PET-OMat-S (machine-learned potential) gives a neutral Sn self-interstitial in La3Zn2Sn2 (Immm, orthorhombic) (35-atom cell, chemical potentials of the pure elements) (remark: doubtful: a label or description may not fit the structure that was computed) an E_form of -0.1 eV.
hybrid DFT (HSE06) predicts that the TiNb2Ru6Al3(001) surface (Immm, orthorhombic) (slab thickness = 12.9 Å) (remark: doubtful: it includes the strain energy of another functional's geometry) has a surface energy σ of 2.9 J/m^2.
DFT (PBEsol) predicts that TiP (I4_1md, tetragonal) has an electronic density of states near the Fermi level (within about 0.4 eV) of 0.853 states/eV per atom, a DOS spin polarization near EF of -2.67 % and a largest on-site spin moment of 0.228 Bohr magnetons.
r²SCAN+D3(BJ) gives I at the Cl position in Rb2WF4Cl2 (C2/m, monoclinic) (substitution level 1/8) an electronic density of states near the Fermi level (within about 0.4 eV) of 0.619 states/eV per atom.
N12 gives In at the Si position in Mo6GaSi (Pm-3, cubic) (substitution level 1/4) an electronic density of states near the Fermi level (within about 0.4 eV) of 0.502 states/eV per atom.
hybrid DFT (HSE06) predicts that Ta15Sc2Nb13C15 (Cm, monoclinic) (near configuration) (remark: doubtful: it includes the strain energy of another functional's geometry) has an E_int of the pair (< 0 for attraction) of 0.295 eV.
OFR2 predicts that Ti substituting for Co in C15 TaCo2 (Fd-3m) (6.25% Ti) has an electronic density of states near the Fermi level (within about 0.4 eV) of 1.301 states/eV per atom, a DOS spin polarization near EF of -9.04 %, a total spin moment ms of the cell of 3.447 Bohr magnetons and a largest on-site spin moment of 0.430 Bohr magnetons.
optB88-vdW predicts that BaS2 (C2/c) has an E_form of -1.7 eV/atom.
DFT (r2SCAN) predicts that the (100) surface of Ag2CuInSe4 (I-42m) (10.7 Å film) has an E_vac − EF of 5.7 eV.
r²SCAN+D3(BJ)-ATM+SOC predicts that Cd at the Zn position in LaAuZnAs2 (P3m1, trigonal) (substitution level 1/9) has an electronic density of states near the Fermi level (within about 0.4 eV) of 0.080 states/eV per atom.
r²SCAN+SOC gives As at the Si position (6-fold site) in TaMoSi (P-62m, hexagonal) (substitution level 1/9) (remark: doubtful: it includes the strain energy of another functional's geometry) a ΔE_sub of 0.7 eV.
DFT (r2SCAN) gives Ge at the Ga position (site 1 of 2) in Ga2Al4P3As3 (P3m1, trigonal) (substitution level 1/8) a lattice constant a of 3.937 Å, a c of 19.41 Å, an average bond length at the dopant site (4 nearest neighbors) of 2.461 Å and a change in average atomic volume of 0.345 %.
DFT (r2SCAN) gives InGa5AlSb7 (Cm, monoclinic) a lattice constant a of 7.591 Å, a length of lattice vector b of 4.387 Å and a c of 25.20 Å.
mBEEF predicts that Sb substituting for As in Ga4N3As (Pm) (1 in 4) (remark: doubtful: it includes the strain energy of another functional's geometry) has a ΔE_sub of 2.1 eV.
r²SCAN+D3(BJ)-ATM predicts that the In4P3As(11-20) surface (P3m1, trigonal) (slab thickness = 8.4 Å) has a computed lowest direct bandgap of 1.766 eV.
r²SCAN+D3(BJ) predicts that a neutral Te-site vacancy in TiTe (P4/nmm, tetragonal) (cell size N_atoms = 32) has an electronic density of states near the Fermi level (within about 0.4 eV) of 0.713 states/eV per atom.
DFT (PBEsol) predicts that the (100) surface of Ta6VFe (I4/mmm) (4.5 Å film) has an E_vac − EF of 4.6 eV.
DFT (PBEsol) gives B at the N position in cubic antiperovskite PdCu3N (substitution level 1/7) a ΔE_sub of 0.1 eV.
DFT (r2SCAN) gives the Nb2W3Mo6(100) surface (C2/m, monoclinic) (slab thickness = 14.2 Å) an E_vac − EF of 3.9 eV.
hybrid DFT (HSE06) predicts that Zn at the In position (site 1 of 3) in In6GaSb7 (C2/m, monoclinic) (substitution level 1/18) has an electronic density of states near the Fermi level (within about 0.4 eV) of 0.501 states/eV per atom.
DFT (r2SCAN) predicts that ZrNi2Cu (I4/mmm, tetragonal) has a computed band gap Eg of 0.0 eV.
DFT (r2SCAN) predicts that Pt at the Ag position (5-fold site) in Ag2HPO4 (P3_112, trigonal) (substitution level 1/6) has a total spin moment ms of the cell of 1 Bohr magnetons and a largest on-site spin moment of 0.276 Bohr magnetons.
hybrid DFT (HSE06) predicts that CaSnO3 (Cmcm) has a computed band gap Eg of 4.4 eV. Measurements on CaSnO3 (Pnma) find an optical gap of 4.44 eV (at an unstated temperature).
hybrid DFT (HSE06) predicts that TiAl (P3m1, trigonal) has an electronic density of states near the Fermi level (within about 0.4 eV) of 0.644 states/eV per atom.
hybrid DFT (HSE06) gives Co at the Ga position in GaN (substitution level 1/18) (remark: doubtful) a computed widest DOS gap near the Fermi level EF of 1.388 eV. When undoped GaN (hexagonal, P63mc) is measured, the band gap is 3.4 eV.
PBE0 predicts that Si substituting for As in SrAsH (P21/m) (1 in 16) (remark: doubtful) has a computed widest DOS gap near the Fermi level EF of 1.156 eV.
PET-OMat-S (machine-learned potential) gives wurtzite AlAs (P6_3mc, hexagonal) a G_VRH of 40.38 GPa, an E_Hill of 100.9 GPa, an elastic constant C11 of 126.2 GPa, an elastic constant C12 of 45.26 GPa, an elastic constant C13 of 30.14 GPa and an elastic constant C33 of 139.3 GPa. Experiment gives AlAs (F-43m) a shear modulus of 44 GPa and a Young's modulus of 116 GPa.
DFT (PBEsol) gives the (110) surface of NbNi (P4/mmm) (9.6 Å film) a surface energy σ of 2.5 J/m^2.
LC-ωPBE predicts that rhombohedral LaAlO3 (R-3c) has a computed widest DOS gap near the Fermi level EF of 10.77 eV and a computed energy gap between occupied and unoccupied states of 10.77 eV. When it is measured, the band gap is 5.6 eV (perovskite).
DFT (PBEsol) predicts that a neutral N-site vacancy (site 4 of 4) in In3Al3B2N8 (Cmm2, orthorhombic) (cell size N_atoms = 32) has a total spin moment ms of the cell of 0.998 Bohr magnetons and a largest on-site spin moment of 0.095 Bohr magnetons.
hybrid DFT (HSE06) gives the GaSnBi(110) surface (I4mm, tetragonal) (slab thickness = 12.2 Å) (remark: doubtful) an electronic density of states near the Fermi level (within about 0.2 eV) of 0.361 states/eV per atom.
DFT (r2SCAN) predicts that Ni at the Pd position (6-fold site) in Pd7ZnAs2Te2 (C2/m, monoclinic) (substitution level 1/28) has a ΔE_sub of 0.4 eV.